Calculated properties

We ran PBE+D3(BJ) on rhombohedral MoS2 (-3% (0001) biaxial strain, out-of-plane dimension fixed) and found that its computed smallest direct gap is 2.043 eV. We ran GFN1-xTB (tight binding) on ZrSSe in P3m1 (on the lattice of MoSSe) (remark: doubtful: it relaxed to a cell whose proportions differ from the given one's by over 8%) and found that its computed smallest direct gap is 0.491 eV. When monoclinic ordered Hf0.75Ti0.25O2 in P2/m (at a pressure of 6 GPa) is calculated with GW (G0W0 from PBE), the computed smallest direct gap is 4.188 eV. When tetragonal hafnium tin oxide (HfSn3O8) in P-4m2 (at the lattice parameters of HfZr3O8) is calculated with revPBE, the computed smallest direct gap is 1.023 eV. When rhombohedral ordered In0.6Al0.4P in R3m is calculated with HSEsol, the computed smallest direct gap is 2.013 eV. Experimentally, In0.6Al0.4P (alloy, P63mc) has a band gap of 2.23 eV (nanostructure, 300 K, photoluminescence). When CuAg2TeS3I in Cm is calculated with PBEsol0, the computed smallest direct gap is 2.042 eV. We ran PBE on tetragonal ordered Ba0.5Sr0.5TiO3 in I4mm and found that its computed smallest direct gap is 1.812 eV. In the lab, Ba0.5Sr0.5TiO3 (alloy, Pm-3m) shows a smallest direct gap of 3.96 eV (film, optical transmittance). When tetragonal NaH2N in I-4 (at a pressure of 2 GPa) is calculated with r2SCAN, the computed smallest direct gap is 2.767 eV. When YInGa2O6 in R3 is calculated with PBE, the computed smallest direct gap is 2.751 eV. When cubic perovskite LiBaF3 is calculated with PBEsol, the computed smallest direct gap is 6.524 eV. As measured, LiBaF3 (Pm-3m) has a band gap of 9.8 eV. We ran mBJ on α-Si3N4 in P31c and found that its computed smallest direct gap is 6.165 eV. Experiment gives it an optical gap of 5.6 eV (powder, diffuse reflectance edge). When orthorhombic ordered Ba0.5Ca0.5TiO3 in Amm2 is calculated with HSE03, the computed smallest direct gap is 3.757 eV.